Computed values

Q: What does r²SCAN give for cubic indium germanate?
A: The bulk elastic modulus is 229 GPa.

Task: estimate the r2SCAN+D4 result for Ge2SeCl2 in R3m.
Answer: bulk elastic modulus 19 GPa

Task: estimate the r2SCAN+rVV10 result for CaSnSe2 in R-3m.
Answer: bulk elastic modulus 54 GPa

Task: estimate the r²SCAN result for Ca6MgC7O21 in R-3.
Answer: bulk elastic modulus 83 GPa

Task: estimate the r2SCAN+rVV10 result for NbKTe2 in P31m.
Answer: bulk elastic modulus 44 GPa

Q: What does r²SCAN give for Cd3Li2SiTe6 in P1?
A: The bulk elastic modulus is 27 GPa.

Task: estimate the r2SCAN+rVV10 result for ZnCs4Sb2 in R-3m.
Answer: bulk elastic modulus 12 GPa

Q: What does r²SCAN give for RhNb2B2 in P4/mnc?
A: The bulk elastic modulus is 271 GPa.

Q: What does r2SCAN+rVV10 give for Ag2Ba3Li2KPo2Te6 in Cmm2?
A: The bulk elastic modulus is 35 GPa.

Task: estimate the r²SCAN result for Be2CuNi in Fm-3m.
Answer: bulk elastic modulus 175 GPa

Task: estimate the r2SCAN+D4 result for germanium arsenide in P-3m1.
Answer: bulk elastic modulus 32 GPa

In experiments on Bi2SiO5 (monoclinic ferroelectric, Cc), the bulk modulus is 69 GPa (300 K, high-pressure synchrotron powder XRD).
Task: estimate the r²SCAN result for orthorhombic bismuth metasilicate in Cmc21.
Answer: bulk elastic modulus 75 GPa